hafnon (hafnium(IV) silicate) was studied in r2SCAN meta-GGA, where its volume equals 10.8 Å³ per atom. As measured, HfSiO4 (I41/amd) has a volume of 10.73 Å³/atom (diffraction).

Within r2SCAN meta-GGA, H at an interstitial site (H$_\text{i}$) in orthorhombic MnAl$_6$ is found to have a binding energy of one added H atom of -0.30 eV, a volume that one added H atom takes up of -0.5 Å³ and a change of the cell's net moment with one H atom added of 0.24 μB.